{"compound": "rutile (titania)", "system": "under +2.25% shear between [100] and [001]", "method": "B3LYP", "calculated band gap E_g [eV]": 3.65, "experimental value": "unstrained TiO2 (rutile, P42/mnm): band gap 3.05 eV"}